Benchmark for SrGeTeO6 (P312)

Volume. Calculations give 14 Å³/atom with SevenNet-l3i5 (machine-learned potential), 13.35 Å³/atom with r²SCAN+rVV10, 13.48 Å³/atom with HSE06 hybrid DFT, 13.39 Å³/atom with r²SCAN+D3(BJ)-ATM, 13.51 Å³/atom with r2SCAN meta-GGA, 13.12 Å³/atom with HSE06+D3, 13.5 Å³/atom with DFT (PBEsol), 14.08 Å³/atom with MACE-MPA-0 (machine-learned potential), 13.78 Å³/atom with PET-OMAD-S (machine-learned potential), 14 Å³/atom with DFT (PBE) and 14.01 Å³/atom with SevenNet-0 (machine-learned potential). Experiment gives 13.34 Å³/atom (diffraction).

Lattice constant c. Calculations give 5.44 Å with r2SCAN meta-GGA and 5.451 Å with HSE06 hybrid DFT. In the lab it is 5.404 Å (X-ray diffraction).

Lattice constant a. Calculations give 5.079 Å with r2SCAN meta-GGA and 5.069 Å with HSE06 hybrid DFT. Experiment gives 5.066 Å (X-ray diffraction) and 5.066 Å (diffraction).